Simulation summary

Compound & Symmetry & Case & experiment & Functional & Calculated largest energy gap near the Fermi level [eV] & Calculated energy separation between the highest filled and lowest empty states [eV] & Largest local spin magnetic moment μ$_{spin}$ [μ_B] \\
\hline
Ga$_2$PAs & No. 156 & Sn$_{\mathrm{P}}$, 1/9 substitution & undoped Ga2PAs (alloy, F-43m): band gap 2.0 eV (300 K) & PBE0 & 0.953 & 0.652 & 0.113 \\